formula, space group, case, functional, remark, result, measured
Ti4SnSe10, P-3m1, -, rev-vdW-DF2, -, D(E) averaged from about 0.4 eV below to about 0.4 eV above EF 0.378 states/eV per atom, -
ScZrNO2, "I212121, #24", at 8 GPa, DD-r2SCANH, -, computed electronic band gap 3.74 eV, -
TaPt, "Pm-3m, #221", -, HSE06, -, ΔEf -0.34 eV per atom, -
C2H10N2OS3W, P21/c, -, rSCAN, doubtful, harmonic average of the effective mass of holes over crystal directions 3.386 m_0, -
K3AsP2, C2/c, -, PBEsol, -, average electron effective mass 1.50 m_0, -
KBaAs, "F-43m, #216", -, HSE06, -, Poisson's ratio νH in the Hill approximation 0.283; polycrystalline longitudinal elastic wave velocity vl 3.373 km s⁻¹; shear sound speed (polycrystalline) 1.856 km s⁻¹; elastic Debye temperature θD 180.5 K, -
chalcopyrite CuBS2, -, -, PBEsol, -, cell volume per atom 13.7 Å³ per atom, -
KErS2, P63/mmc, -, HSE06, -, cell volume per atom 25.6 Å³ per atom, "KErS2 (R-3m): volume 25.17 Å³/atom (296 K, diffraction)"
TiMn2Pt, "P4/mmm, #123", spins up-down-up-down, PBEsol, -, net spin moment 0.00 μB/atom, -
LiScInAl, "Pmmm, #47", -, AM05, -, ΔEf -0.34 eV per atom, -
Sn5Si3Ge2, "Cm, #8", -, PET-OMat-S (machine-learned potential), -, cell volume per atom 28.6 Å³ per atom, -
cubic SrSnO3, Pm-3m, -, HSE03, -, average electron effective mass 0.23 m_0, -
CoNiCl6, "R-3m, #166", -, LDA, -, spin polarization near the Fermi level 28.81 %; highest spin moment of any atom 0.722 Bohr magnetons, -
Co5SnAs2, "Immm, #71", -, MACE-MPA-0 (machine-learned potential), -, compression modulus 156 GPa, -
In3S4, "Cmmm, #65", -3% uniaxial strain along [010], r2SCAN, -, D(E) averaged from about 0.2 eV below to about 0.2 eV above EF 0.135 states/eV per atom; uniaxial stress (tension positive) -3.591 GPa, -
Ni2SnCuIn2, "P-6m2, #187", -, PET-OMat-S (machine-learned potential), without LO-TO splitting, ω_max(Γ) 209 1/cm, -
ZrMoSn2S8, "C2/m, #12", +2.4% uniaxial strain along [100], PBEsol, -, cell volume per atom 22.6 Å³ per atom, -
Ni5Ag4, "I4/mmm, #139", on the lattice of Pd5Ag4, PBEsol, -, D(E) averaged from about 0.2 eV below to about 0.2 eV above EF 1.400 states/eV per atom; spin polarization near the Fermi level -72.47 %; highest spin moment of any atom 0.563 Bohr magnetons, -
CdTiSeO6, "P-31c, #163", -, PBEsol, -, C13 73.34 GPa; C33 143.2 GPa; C44 38.33 GPa; Poisson's ratio νH in the Hill approximation 0.329; polycrystalline longitudinal elastic wave velocity vl 6.078 km s⁻¹; shear sound speed (polycrystalline) 3.066 km s⁻¹, -
KGeO, "I4/mmm, #139", -, LDA, -, D(E) averaged from about 0.2 eV below to about 0.2 eV above EF 0.333 states/eV per atom, -
Hf2N2Se, "P63/mmc, #194", "+1.6% biaxial strain in the (0001) plane, other dimensions held", PBEsol, -, harmonic average of the effective mass of holes over crystal directions 0.397 m_0; energy relative to the unstrained structure 9.279 meV/atom; half-trace of the in-plane stress tensor (compression negative) 6.419 GPa, -
PuAl2, "Fd-3m, #227", -, PBEsol, not the ground state, cell length a 7.721 Å; density ρ 8.601 g/cm^3; mean nearest-neighbour distance 2.887 Å, "a = 7.838 Å (MgCu2 type, Pu-rich limit), density 8.089 g/cm³ (X-ray density)"
K3SiBr7, P4/mbm, -, SevenNet-l3i5 (machine-learned potential), -, softest optical mode frequency at q = 0 (negative if unstable) -34.15 1/cm, -
Cs2WBr4I2, "I4/mmm, #139", -, WC, doubtful: it includes the strain energy of another functional's geometry, ΔEf -1.10 eV per atom, -